Simulation summary

DFT-HSE06 gives AlB2-type scandium diboride (space group P6/mmm) a density of electronic states g(E) within roughly 0.4 eV on either side of the Fermi level of 0.221 states/eV per atom. WC predicts that RuSbTe (space group P2$_1$/c) (lattice parameters set to RuAsTe values) has a calculated E$_g$ of 0.97 eV. In experiments on unstrained RuSbTe (P21/c), the band gap is 0.5 eV (thermal gap, from data above 500 K, resistivity vs temperature). DFT-r2SCAN predicts that MgZnO2 (space group R3m) (at 10 GPa) has a (V − V$_0$)/V$_0$ of -6.110 %. PET-MAD-S 1.6+D3(BJ) (machine-learned potential) gives Cu2In2SeSTe2 (space group C2, no. 5) an atomic volume of 25.9 Å³ per atom. DFT-HSE06 predicts that Ti$_2$RuZn (space group P4/mmm) (-1% [001] uniaxial strain) has an atomic volume of 14.7 Å³ per atom. DFT-PBEsol predicts that CdY$_2$Ag (space group Fm$\bar{3}$m) has a density of electronic states g(E) within roughly 0.2 eV on either side of the Fermi level of 0.944 states/eV per atom and a mean Fermi velocity ⟨v$_F$⟩ of 3.407 10⁵ m/s. PET-MAD-S 1.6 (machine-learned potential) predicts that In$_4$Al$_3$N$_7$ (space group R3m) has an atomic volume of 13.3 Å³ per atom. MACE-MPA-0 (machine-learned potential) gives CsZnBiF$_6$ (space group P312) an atomic volume of 22.4 Å³ per atom. SOGGA predicts that θ-tantalum mononitride has an atomic volume of 10.6 Å³ per atom. Experiment gives it a volume of 10.78 Å³/atom (diffraction). DFT-HSE06 gives AuAsO4 (space group C2/c) a calculated E$_g$ of 3.69 eV. PET-MAD-S 1.6 (machine-learned potential) predicts that Be2Hg2Se3Te (space group R3m) has a ΔH$_f$ of -0.41 eV per atom. DFT-HSE06 gives TaTi$_2$MoP$_4$ (space group Pmm2) a density of electronic states g(E) within roughly 0.2 eV on either side of the Fermi level of 0.231 states/eV per atom, a spin polarization near the Fermi level of -15.12 % and a largest local magnetic moment (spin contribution) of 0.422 μ_B. DFT-r2SCAN gives WNi6Zn (space group P4/mmm) a density of electronic states g(E) within roughly 0.2 eV on either side of the Fermi level of 0.248 states/eV per atom. DFT-PBEsol gives CaPt3P (space group P4mm) a ρλ perpendicular to the c-axis of 16.39 10⁻¹⁶ Ω m², an out-of-plane (c-axis) ρλ product of 8.627 10⁻¹⁶ Ω m², a Poisson's ratio from the Hill-averaged bulk and shear moduli of 0.324, a longitudinal sound velocity v$_l$ (polycrystalline) of 4.422 km/s, an aggregate shear-wave velocity V$_S$ of 2.255 km/s and an elastic Debye temperature θ$_D$ of 291.6 K. PET-OMat-S (machine-learned potential) gives CaLaYAg (space group P4mm) (remark: without LO-TO splitting) a highest phonon wavenumber at q = 0 (without LO–TO splitting) of 136 cm⁻¹. HISS predicts that Mo3Si4Ge2 (space group C2) has a calculated E$_g$ of 0.57 eV. GW (G0W0 from r2SCAN) predicts that Al$_4$C$_2$SSe (space group I$\bar{4}$) has a calculated smallest valence-to-conduction band gap at the same k-point of 2.466 eV. DFT (LDA) predicts that Cd$_4$S$_2$TeSe (space group I$\bar{4}$m2) has an atomic volume of 21.4 Å³ per atom. DFT-r2SCAN predicts that In$_3$Ga$_5$P$_2$As$_6$ (space group R3m) (at 1 GPa) has a (V − V$_0$)/V$_0$ of -1.421 %. DFT (LDA) predicts that wurtzite boron phosphide has a relative energy vs. the sphalerite-type polymorph of 9.88 meV atom⁻¹. PBEsol+D3(BJ) predicts that Li4Mg3ZnAs4 (space group P-43m) (remark: doubtful: it includes the strain energy of another functional's geometry) has a mixing enthalpy with respect to F$\bar{4}$3m LiMgAs and F$\bar{4}$3m LiZnAs of 13.35 meV atom⁻¹. DFT-r2SCAN predicts that Sr$_2$PdPtPb$_6$ (space group Amm2) (lattice parameters set to Sr$_2$PdPtSn$_6$ values) (remark: without LO-TO splitting) has a highest phonon wavenumber at q = 0 (without LO–TO splitting) of 205 cm⁻¹. MS2 gives NaInSe$_2$ (space group P$\bar{3}$m1) a calculated E$_g$ of 1.62 eV. DFT-r2SCAN predicts that Ba$_4$Si$_2$SeS$_7$ (space group P1) has a mean S NN distance of 2.127 Å. PET-OMat-S (machine-learned potential) gives manganese monoxide (space group R3m) (lattice parameters set to CoO values) a maximum zone-centre vibrational frequency of the computational cell of 541.5 cm⁻¹. DD-r2SCANH predicts that CsKH$_2$ (space group R3m) (lattice parameters set to RbKH$_2$ values) has a calculated E$_g$ of 5.20 eV. rVV10 gives Sc$_2$SnSi$_3$O$_{11}$ (space group P1) (lattice parameters set to Al$_2$SnSi$_3$O$_{11}$ values) (remark: without LO-TO splitting) a highest phonon wavenumber at q = 0 (without LO–TO splitting) of 1049 cm⁻¹. DFT-HSE06 predicts that BiSbS$_2$O$_2$ (space group Cmcm) has an atomic volume of 18.1 Å³ per atom. DFT-r2SCAN gives In$_4$AlSb$_5$ (space group Imm2) an atomic volume of 33.9 Å³ per atom. DFT-PBEsol predicts that Tl$_4$SbBi$_3$ (space group P$\bar{4}$3m) has a ΔH$_f$ of 0.22 eV per atom. DFT-PBEsol gives Al$_3$B$_3$As$_4$Sb$_2$ (space group P3m1) ((0001) plane strained biaxially by -0.75%) (remark: without LO-TO splitting) a highest phonon wavenumber at q = 0 (without LO–TO splitting) of 613 cm⁻¹. DFT-PBEsol predicts that TaNb$_5$N$_6$ (space group R32) (remark: without LO-TO splitting) has a highest phonon wavenumber at q = 0 (without LO–TO splitting) of 615 cm⁻¹.